First-principles data

As4Ga4TeZn [I-4, No. 82]
functional: HSE06 hybrid DFT
calculated least direct gap: 1.36 eV

H2LiO4V [P1, No. 1]
functional: HSE06 hybrid DFT
calculated least direct gap: 5.15 eV

AlLiSb2Se2Sr3 [P2/m, No. 10]
functional: r2SCANh
calculated least direct gap: 1.38 eV
density: 4.42 g/cm³
energy above competing phases: 5 meV/atom

Ni7O8 [Fm-3m, No. 225]
functional: r2SCAN+U
calculated least direct gap: 1.91 eV

HfZrO4 [P-4m2]
functional: HSE06 hybrid DFT
calculated least direct gap: 6.03 eV

BeHO5PSr [P21/c, No. 14]
functional: HSE06 hybrid DFT
calculated least direct gap: 7.58 eV
density: 3.49 g/cm³

La4Y2O9 [C2/m]
functional: HSE06 hybrid DFT
calculated least direct gap: 5.44 eV

Na2S12Zn11 [P42/nmc, No. 137]
functional: HSE06 hybrid DFT
calculated least direct gap: 3.17 eV

CdO6Sn2Zn [R-3, No. 148]
functional: HSE06 hybrid DFT
calculated least direct gap: 3.11 eV
calculated band gap with spin-orbit coupling: 3.05 eV

MgO2Zn [Pmmn, No. 59]
functional: r2SCAN meta-GGA
calculated least direct gap: 3.63 eV
experimental value: MgO2Zn (alloy, P63mc): band gap 4.5 eV (film)

Sc3AlO6 [R-3]
functional: r2SCAN meta-GGA
calculated least direct gap: 5.04 eV

CsFMoO6W [P1, No. 1]
functional: HSE06 hybrid DFT
calculated least direct gap: 4.16 eV

Br3CdNa [R-3, No. 148]
functional: HSE06 hybrid DFT
calculated least direct gap: 4.20 eV
density: 4.18 g/cm³

AuBCu5Ge5O18 [P1, No. 1]
functional: r2SCAN+U
calculated least direct gap: 1.52 eV

Al3H6B2C3P5O20 [P21, No. 4]
functional: HSE06 hybrid DFT
calculated least direct gap: 6.73 eV
energy above competing phases: 24 meV/atom

HfO5Sc2 [Cmcm, No. 63]
functional: HSE06 hybrid DFT
calculated least direct gap: 6.71 eV
density: 5.40 g/cm³
energy above competing phases: 0 meV/atom

MgO4W [P-1, No. 2]
functional: HSE06 hybrid DFT
calculated least direct gap: 6.43 eV
experimental value: MgO4W (P2/c): band gap 4.95 eV (77 K, excitation threshold of thermally stimulated luminescence)

AlCuP2Se6 [R3, No. 146]
functional: HSE06 hybrid DFT
calculated least direct gap: 2.36 eV

Be3LiMg6S14ScZn3 [Pm, No. 6]
functional: HSE06 hybrid DFT
calculated least direct gap: 2.98 eV

I4Rb2Zn [P21/m, No. 11]
functional: HSE06 hybrid DFT
calculated least direct gap: 4.21 eV
calculated band gap with spin-orbit coupling: 3.94 eV

AgI12K5Pb3 [Pm, No. 6]
functional: HSEsol
calculated least direct gap: 3.36 eV
density: 4.21 g/cm³
energy above competing phases: 23 meV/atom

NbXeF7 [P21/c]
functional: HSE06 hybrid DFT
calculated least direct gap: 5.24 eV

BFe2O6Rh [P21/c, No. 14]
functional: r2SCAN+U
calculated least direct gap: 1.32 eV
calculated band gap with spin-orbit coupling: 1.30 eV

CaLa2O6Zr [P21, No. 4]
functional: HSE06 hybrid DFT
calculated least direct gap: 6.04 eV

Rb5AgP2 [Immm]
functional: HSE06 hybrid DFT
calculated least direct gap: 0.51 eV
calculated band gap with spin-orbit coupling: 0.51 eV

SbSe2 [C2/m, No. 12]
functional: HSE06 hybrid DFT
calculated least direct gap: 1.29 eV
calculated band gap with spin-orbit coupling: 1.14 eV

Lu2O7S2Ti3 [Pbcm, No. 57]
functional: HSE06 hybrid DFT
calculated least direct gap: 1.87 eV
calculated band gap with spin-orbit coupling: 1.81 eV
density: 5.06 g/cm³
energy above competing phases: 25 meV/atom

AcP [Fm-3m, No. 225]
functional: HSE06 hybrid DFT
calculated least direct gap: 0.75 eV
calculated band gap with spin-orbit coupling: 0.48 eV

Ba3GeLa2S4 [Cm, No. 8]
functional: HSE06 hybrid DFT
calculated least direct gap: 0.46 eV
calculated band gap with spin-orbit coupling: 0.45 eV

Al3Ba6IrO15Sc2 [P-6m2, No. 187]
functional: HSE06 hybrid DFT
calculated least direct gap: 2.55 eV
calculated band gap with spin-orbit coupling: 1.84 eV

F30GeHfMg4Sn4 [P1, No. 1]
functional: HSE06 hybrid DFT
calculated least direct gap: 4.86 eV
calculated band gap with spin-orbit coupling: 4.78 eV

BiLiTe2 [R-3m, No. 166]
functional: r2SCAN+rVV10
calculated least direct gap: 1.43 eV